According to CHGNet 0.3.0 (machine-learned potential), ferroelectric LiTaO3 in R3c has a volume of 10.9 Å³ per atom. Measurements on LiTaO3 (R3c) find a volume of 10.57 Å³/atom (293 K, diffraction).

According to SevenNet-l3i5 (machine-learned potential), GaAlCs₂S₄ in C2 has a bulk modulus of 12 GPa.